First-principles data

compound	symmetry	theory	volume [Å³/atom]	experiment
TiYO3	Pm-3m, No. 221	SevenNet-l3i5 (machine-learned potential)	12	TiYO3 (Pnma): volume = 11.55 Å³/atom (293 K, diffraction)